Mg4PBr5 [P-62m], (10-10) surface, 20.4 Å film
functional: PBE
ionisation energy: 5.53 eV

Ag1 Th2 [I4/mcm, No. 140], (101) facet, film 11.3 angstroms in thickness
functional: r2SCAN
nearest-neighbor distance averaged over all atoms: 3.087 Å
separation of the film's two opposite outermost atomic planes: 9.701 Å
shortest interatomic distance d_min: 2.885 Å

Pt1 S8 Sn1 Zr2 [C2/m, No. 12]
functional: rev-vdW-DF2
formation energy: -1.07 eV atom⁻¹

ScInN2 [P2/m]
functional: PET-OMat-S (machine-learned potential)
formation energy: -0.82 eV atom⁻¹

Al4 As5 B1 [Imm2, No. 44]
functional: PBE+D4
calculated band gap: 0.84 eV

α-Pb3V2O8 [C2], In substituting for Pb (8-fold site), 1 in 6
functional: PBEsol
remark: doubtful: the moment doesn't fit the electron count, so bands are partly filled on this k-mesh
total magnetization of the cell: 0.689 μB
maximum atom-resolved spin moment: 0.203 μB

Mg2SiO4 [P-3m1], Na substituting for Mg (site 1 of 2), 12.5% Na
functional: PBEsol
total magnetization of the cell: 1 μB
maximum atom-resolved spin moment: 0.117 μB

Ge1 Si5 [C2/m, No. 12]
functional: GFN1-xTB (tight binding)
volume per atom: 22.4 A^3/atom

L10 NiPt [P4/mmm, No. 123]
functional: PBE
magnetic moment: 0.55 μB/atom
experiment: Ni0.5Pt0.5 (alloy, Fm-3m): saturation moment per atom = 0.22 μB (average moment per atom)

Al2O3 [R-3], N substituting for O, 1 in 24
functional: MACE-MPA-0 (machine-learned potential)
substitution energy E_sub: 5.15 eV

Mo4 V1 [Fmmm, No. 69], (010) facet, film 4.4 angstroms in thickness
functional: vdW-DF-cx
density of electronic states g(E) within roughly 0.2 eV on either side of the Fermi level: 1.086 states/eV per atom

tungsten diphosphide [Cmc21, No. 36], (010) facet, film 16.8 angstroms in thickness
functional: PBE
γ_surf: 1.41 J/m2